DFT results

Within r2SCAN+rVV10, La2BiTe in No. 166 is found to have a theoretical band gap of 0.00 eV.

Within r2SCAN+U, Na4CuO3 in Immm is found to have a theoretical band gap of 0.80 eV.

Within HSE06, MgCdS2 in P3m1 is found to have a theoretical band gap of 2.60 eV.

Within HSE06, SrTe in P63/mmc is found to have a theoretical band gap of 2.64 eV. Measurements on SrTe (Fm-3m) find a smallest direct gap of 3.6 eV (optical spectroscopy).

RuBi2Sb2I2 in No. 8 was studied in HSE06, where its theoretical band gap equals 1.03 eV.

Li5MgZnAs3 in No. 8 was studied in DD-RSH-CAM with spin-orbit coupling, where its theoretical band gap equals 1.78 eV.

NaZnGa3As2Se2 in No. 156 was studied in HSE06, where its theoretical band gap equals 1.00 eV.

Within rev-vdW-DF2, In2Sn in No. 164 is found to have a theoretical band gap of 0.00 eV.

Within HSE06, MoO3 in No. 38 is found to have a theoretical band gap of 2.74 eV. As measured, MoO3 (Pnma) has a band gap of 2.9 eV.

ordered Rb0.5Na0.5AlC2N4 in No. 18 was studied in HSE06, where its theoretical band gap equals 4.57 eV.

Li2Ca3NiO6 in No. 12 was studied in r²SCAN, where its theoretical band gap equals 1.38 eV.

Lu2Cu6ScIn3O12 in No. 162 was studied in r2SCANh, where its theoretical band gap equals 1.80 eV.